Computed values

In the lab, YAs (Fm-3m) shows a volume of 24.21 Å³/atom (diffraction). When rock-salt YAs [Fm-3m] is calculated with PET-OMAD-S (machine-learned potential), the cell volume per atom is 24 Å3/atom.
When TaO2 (I41/a) at ambient pressure is measured, the volume is 11.31 Å³/atom (diffraction). When rutile TaO2 [P4_2/mnm, tetragonal] (at p = 9 GPa) is calculated with MACE-MPA-0 (machine-learned potential), the cell volume per atom is 12 Å3/atom.
When ordered Hf0.5Ti0.5O2 [P2_1/m, monoclinic] (uniaxial strain ε = +2.4% along [010]) is calculated with SevenNet-l3i5+D3(BJ) (machine-learned potential), the cell volume per atom is 11 Å3/atom.
When Cd4HgSSe4 [R3m] (at 2 GPa) is calculated with Stillinger-Weber (force field), the cell volume per atom is 26 Å3/atom.